DFT results

## α-TiPd, +2.25% shear strain between [001] and [100]
DFT (LDA) results
density of states within about 0.2 eV of the Fermi level: 1.192 states/eV per atom
mean Fermi velocity: 2.910 10⁵ m/s

## TiIr₂Al (Fm-3m)
PET-OMAD-S (machine-learned potential) results
remark: without LO-TO splitting
highest zone-center phonon: 311 cm-1

## YMn2Ge2 (I4/mmm)
hybrid DFT (HSE06) results
remark: doubtful
volume: 19.0 Å³/atom

## Ca₄GeTe₅ (I4/mmm)
DFT-PBEsol results
volume: 30.2 Å³/atom

## Mg₃Zn₂Se₂Te₃ (R3m)
DFT-PBEsol results
lowest optical phonon at the zone centre (negative if imaginary): 25.81 cm⁻¹

## ZrNi4Sn (F-43m)
DFT-PBEsol results
density of states within about 0.2 eV of the Fermi level: 0.955 states/eV per atom
Drude plasma energy (mean over directions): 2.395 eV
resistivity times mean free path, ρλ (mean over directions): 15.70 10⁻¹⁶ Ω m²

## At₂I (C2)
r2SCAN+D3(BJ) results
calculated band gap: 1.03 eV

## LiCu₃TiSe₄ (P-43m)
HISS results
electron effective mass: 1.70 m_e

## Mg₃Pt₂Au (P4/mmm), +1.5% biaxial strain in the (110) plane
PET-OMAD-S (machine-learned potential) results
energy relative to the unstrained cell: 3.590 meV/atom
mean in-plane stress, positive in tension: 2.337 GPa

## Mg₃Ga₂O₆ (R3m), -2.4% biaxial strain in the (0001) plane, other dimensions held
MACE-MPA-0 (machine-learned potential) results
energy relative to the unstrained cell: 15.29 meV/atom
mean in-plane stress, positive in tension: -9.382 GPa

## NbPd₅Zn (P4/mmm)
DFT-PBEsol results
elastic constant C33: 214.6 GPa
elastic constant C44: 97.81 GPa
Poisson's ratio (Hill average): 0.307
longitudinal speed of sound in a polycrystal: 5.122 km/s
transverse speed of sound in a polycrystal: 2.701 km/s
elastic Debye temperature: 361.7 K

## TaMo₅ (P2/m), +2% uniaxial strain along [100], other dimensions held
DFT-PBEsol results
remark: doubtful: it relaxed to a cell whose proportions differ from the given one's by over 8%
density of states within about 0.2 eV of the Fermi level: 0.511 states/eV per atom
energy relative to the unstrained cell: 7.930 meV/atom
uniaxial stress, positive in tension: 7.836 GPa

## YTlSSe (P-6m2)
N12 results
mean electronic relative permittivity: 7.443
long-wavelength refractive index (mean over directions): 2.728
birefringence (extraordinary less ordinary index): 0.114

## BaMgLa₂O₅ (Immm)
DFT (r2SCAN) results
lowest optical phonon at the zone centre (negative if imaginary): 15.04 cm⁻¹
mean electronic relative permittivity: 4.207
long-wavelength refractive index (mean over directions): 2.051

## K₂AgSb (Cmcm), -1.5% uniaxial strain along [100]
WC results
energy relative to the unstrained cell: 0.910 meV/atom
uniaxial stress, positive in tension: -0.603 GPa

## LuZnPO (R-3m), on the lattice of LaZnPO
DFT-PBEsol results
remark: doubtful
static dielectric constant: 32.3

## Pt₄Ni₆LiAu (I4/mmm)
DFT (r2SCAN) results
remark: doubtful
shear modulus (Hill average): 84.01 GPa
Young's modulus (Hill average): 219.0 GPa
elastic constant C11: 285.0 GPa
elastic constant C12: 144.9 GPa
elastic constant C13: 146.5 GPa
elastic constant C33: 232.4 GPa

## WC-type molybdenum phosphide, +1% biaxial strain in the (0001) plane
DFT-PBEsol results
resistivity times mean free path, ρλ (in the basal plane): 12.51 10⁻¹⁶ Ω m²
resistivity times mean free path, ρλ (along c): 9.054 10⁻¹⁶ Ω m²
energy relative to the unstrained cell: 3.475 meV/atom
mean in-plane stress, positive in tension: 3.836 GPa

## NaAuF2 (P63/mmc), on the lattice of NaAgF2
DFT (r2SCAN) results
median energy of the optical transitions: 6.264 eV

## CmPt₂ (Fd-3m)
DFT (LDA) results
density of states within about 0.2 eV of the Fermi level: 0.561 states/eV per atom
spin polarisation near the Fermi level: -18.75 %
largest spin moment on one atom: 6.574 μB

## Cs₃O₄F (I4/mmm)
hybrid DFT (HSE06) results
formation energy: -1.02 eV/atom

## SrPt₂ZnCd (I-4m2), on the lattice of SrPt2ZnIn
DFT (r2SCAN) results
resistivity at 300 K: 13.8 μΩ cm

## stannous bromide (C2/m), at 2 GPa
rVV10 results
remark: without LO-TO splitting
highest zone-center phonon: 158 cm-1

## BaScGaTe4 (P-42m)
DFT (r2SCAN) results
lowest optical phonon at the zone centre (negative if imaginary): 28.74 cm⁻¹
mean electronic relative permittivity: 6.618
long-wavelength refractive index (mean over directions): 2.572
birefringence (extraordinary less ordinary index): 0.291

## Sc₃AsSe₃Te₃ (R3m)
r2SCAN+D3(BJ) results
hole mass (harmonic mean over directions): 0.512 m_e

## BeCdGe₂P₄ (I-4)
DFT (r2SCAN) results
lowest optical phonon at the zone centre (negative if imaginary): 95.57 cm⁻¹

## Fe₂NiZnN (P4/mmm)
hybrid DFT (HSE06) results
calculated band gap: 0.00 eV

## Zn₂CdHgS₃Se (Amm2), +2.25% biaxial strain in the (100) plane, other dimensions held
DFT-PBEsol results
lowest optical phonon at the zone centre (negative if imaginary): 32.11 cm⁻¹

## In₃Al₃NP₅ (P3m1), at 3 GPa
hybrid DFT (HSE06) results
calculated smallest direct gap: 0.358 eV

## Mg2CdZnS4 (I-42m)
DFT-PBEsol results
static dielectric constant: 7.9

## 3R-MoTe2 (R3m), +3% biaxial strain in the (0001) plane
DFT (LDA) results
volume: 25.0 Å³/atom
expt.: unstrained MoTe2 (P63/mmc): volume = 24.96 Å³/atom (diffraction)

## BaCa₃O₄ (Pm-3m)
r2SCAN+D3(BJ)-ATM results
highest zone-centre vibration of the computed cell: 416.0 cm⁻¹